Simulation summary

We ran PET-MAD-S 1.6+D3(BJ) (machine-learned potential) on t-ZrO2 (remark: without LO-TO splitting) and found that its highest optical phonon frequency at Γ is 653 cm^-1. Experimentally, it has a highest zone-centre phonon of 648 cm⁻¹ (tetragonal, powder, Raman spectroscopy). We ran MACE-MPA-0 (machine-learned potential) on Cs2BrI in P4/mmm, #123 (-1.5% biaxial strain parallel to (001), zero out-of-plane strain) and found that its energy relative to the unstrained structure is 1.840 meV/atom and its average in-plane normal stress (+ tensile, − compressive) is -0.441 GPa. We ran HSE06 hybrid DFT on InP in P63mc (on the lattice of InAs) and found that its calculated VBM–CBM gap is 0.70 eV. Experimentally, InP (P63mc) has a band gap of 1.42 eV (nanostructure, 300 K, photoluminescence). We ran DFT-LDA on Ga2PAs in Pmm2 and found that its energy relative to the Pm ordering with 56% unlike pairs is 2.027 meV/atom. When TiHfSiGe in Pm, #6 (-3% biaxial strain parallel to (001)) is calculated with r2SCAN meta-GGA, the V/N is 16.0 Å^3/atom. We ran HSE06@PBE on HfSi5N8 in I-4, #82 and found that its calculated direct gap Eg,dir is 4.914 eV. We ran PBE+U on MnLiF5 in C2/c, #15 and found that its unit-cell parameter a is 7.656 Å, its cell parameter along the b axis is 7.929 Å, its lattice parameter c is 7.330 Å and its cell angle beta (conventional cell) is 120.1 °. We ran DFT (PBE) on SiSn in P3m1, #156 (-2% biaxial strain parallel to (11-20)) and found that its density of states within about 0.2 eV of the Fermi energy is 0.152 states/eV per atom, its energy relative to the unstrained structure is 7.121 meV/atom and its average in-plane normal stress (+ tensile, − compressive) is -2.092 GPa. We ran DFT (PBE) on delafossite InCuO2 in R-3m, #166 and found that its V/N is 14.1 Å^3/atom. In experiments on InCuO2 (R-3m), the volume is 13.60 Å³/atom (diffraction). We ran revPBE on Zr4Co7Ge6 in Im-3m and found that its density of states within about 0.4 eV of the Fermi energy is 0.551 states/eV per atom. We ran MACE-MPA-0 (machine-learned potential) on Ba2OS in P3m1, #156 and found that its V/N is 34.8 Å^3/atom. We ran DFT (PBEsol) on Hf2PbCaO6 in P4/mmm, #123 and found that its calculated VBM–CBM gap is 2.94 eV. We ran DFT (PBE) on YFeO3 in Pm-3m and found that its lowest optical-branch frequency at the BZ center (negative for an imaginary mode) is -122.7 cm^-1. We ran PET-MAD-S 1.6 (machine-learned potential) on L21 Zn2AgAu and found that its enthalpy of formation is -0.16 eV per atom. We ran DFT (PBEsol) on a sheet of Bi2Sb4Se3Te6 (+1% biaxial strain in its plane) and found that its electron affinity χ is 4.71 eV. We ran DFT-LDA on Ge2SbGaTe5 in P3m1, #156 (remark: without LO-TO splitting) and found that its highest optical phonon frequency at Γ is 175 cm^-1. We ran PET-OMat-S (machine-learned potential) on TaWCo6 in P-6m2 and found that its bulk modulus B0 is 243 GPa. We ran DFT (PBE) on Zr2LaKO6 in P4/mmm, #123 and found that its V/N is 14.4 Å^3/atom. We ran r2SCAN meta-GGA on RuNi in P4/mmm (+4.5% shear strain between [001] and [100]) (remark: without LO-TO splitting) and found that its highest optical phonon frequency at Γ is 253 cm^-1. We ran PBE0@PBE on NaTlF2 in R-3m, #166 (in the KNaF2 lattice) and found that its calculated direct gap Eg,dir is 4.475 eV. We ran AM05 on KMgScN2 in P-4m2 (+2.4% uniaxial strain along [001], other dimensions held) and found that its calculated direct gap Eg,dir is 2.433 eV. When Mn2IrBa3O9 in R-3m, #166 is calculated with r2SCAN meta-GGA, the magnetic moment per atom is 0.58 μB per atom. When Hg2CdTe3 in C222, #21 is calculated with MACE-MPA-0 (machine-learned potential), the enthalpy of formation is -0.29 eV per atom. When W4S5Se3 in P3m1 (-3% biaxial strain in the (0001) plane) is calculated with GFN1-xTB (tight binding), the V/N is 16.8 Å^3/atom.